Computed values

Crystal  Space group  System  Method  Remark  Result  observed
Y2C  R-3m  -  PET-OMAD-S (machine-learned potential)  -  cell volume per atom 22.2 Å3/atom  volume 22.71 Å³/atom (diffraction)
MgGeN2  R-3m, #166  -  PET-MAD-S 1.6+D3(BJ) (machine-learned potential)  -  cell volume per atom 9.2 Å3/atom  -
LiI  Fm-3m  -  LDA  -  cell volume per atom 24.4 Å3/atom  volume 27.00 Å³/atom (diffraction)
B3 BeSe  -  uniaxial strain ε = -1.5% along [111]  PBEsol  -  E_strain 1.950 meV atom⁻¹; uniaxial stress (tension positive) -2.400 GPa  -
wurtzite AlN  -  under 1.5 GPa pressure  PBE  -  me* 0.30 mₑ  -
rock-salt CaTe  Fm-3m  -  PBEsol on HSE06 bands + SOC  -  isotropically averaged electron mobility μe at room temperature 94.90 cm² V⁻¹ s⁻¹; one-third of the trace of the hole mobility tensor at room temperature 77.21 cm² V⁻¹ s⁻¹  -
Ti3InN  Pm-3m, #221  -  PBEsol  -  lowest optical-branch frequency at the BZ center (negative for an imaginary mode) 170.7 cm⁻¹  -
face-centered cubic Pd  -  uniaxial strain ε = +1.2% along [001]  PBEsol  -  cell volume per atom 14.6 Å3/atom  unstrained Pd (Fm-3m): volume 14.71 Å³/atom (diffraction)
Ta3VC2  P3m1, #156  -  PBEsol  -  formation energy from the elements -0.60 eV atom⁻¹  -
cubic perovskite CsCaF3  Pm-3m  -  optB88-vdW  -  me* 0.45 mₑ  -
RuTaAl2  I4/mmm  on the lattice of TiTaAl2  PBEsol  -  mean nearest-neighbor separation 2.800 angstrom; mean bond length between the Ru site and its 12 nearest neighbours 2.827 angstrom  -
RhAl3  Pm-3m, #221  -  PBEsol  without LO-TO splitting  ω_max(Γ) 370 cm⁻¹  -
ScCuS2  P3m1, #156  -  SevenNet-0 (machine-learned potential)  -  cell volume per atom 18.4 Å3/atom  volume 18.40 Å³/atom (diffraction)
TiAgAl2  P4/mmm, #123  -  PET-OMAD-S (machine-learned potential)  without LO-TO splitting  ω_max(Γ) 330 cm⁻¹  -
wurtzite GaN  -  -1.6% biaxial strain parallel to (11-20)  Stillinger-Weber (force field)  -  cell volume per atom 11.3 Å3/atom  unstrained GaN (P63mc): volume 11.52 Å³/atom (diffraction)
antifluorite Na2O  -  -  PBEsol  -  cell parameter a 5.540 angstrom; mass per unit volume 2.421 g/cm3; mean nearest-neighbor separation 2.399 angstrom; average bond length from Na to its 4 closest atoms 2.399 angstrom  a = 5.561 Å (antifluorite), density 2.36 g/cm³